Calculated properties

Zr2SiGe [Immm]
functional: DFT (PBE)
formation energy: -0.58 eV per atom

CrB-type CaSi [#63]
functional: WC
formation energy: -0.64 eV per atom
lab value: formation enthalpy -99.21 kJ/mol (powder, 298 K, Knudsen effusion mass spectrometry and microbalance)

Ba$_{2}$Sr$_{2}$Mn$_{2}$O$_{7}$ [#14]
functional: PBE+U
formation energy: -2.71 eV per atom

γ-Cu$_{3}$Sn [#225]
functional: DFT (PBEsol)
formation energy: 0.04 eV per atom
lab value: Cu3Sn (ε): formation enthalpy -31 kJ/mol (298 K)

cubic perovskite SrRuO$_{3}$
functional: RPBE
remark: doubtful: it includes the strain energy of another functional's geometry
formation energy: -1.65 eV per atom

EuLa$_{3}$Pt$_{5}$As$_{8}$ [#38]
functional: PBE+U
formation energy: -0.84 eV per atom

Pb$_{2}$TiSnO$_{6}$ [#123]
functional: r2SCAN meta-GGA
remark: doubtful: it includes the strain energy of another functional's geometry
formation energy: -2.10 eV per atom

orthorhombic Bi1 Ir2 Nb1 S8 [Pmn2_1]
functional: r2SCAN+rVV10
remark: doubtful: it includes the strain energy of another functional's geometry
formation energy: -0.64 eV per atom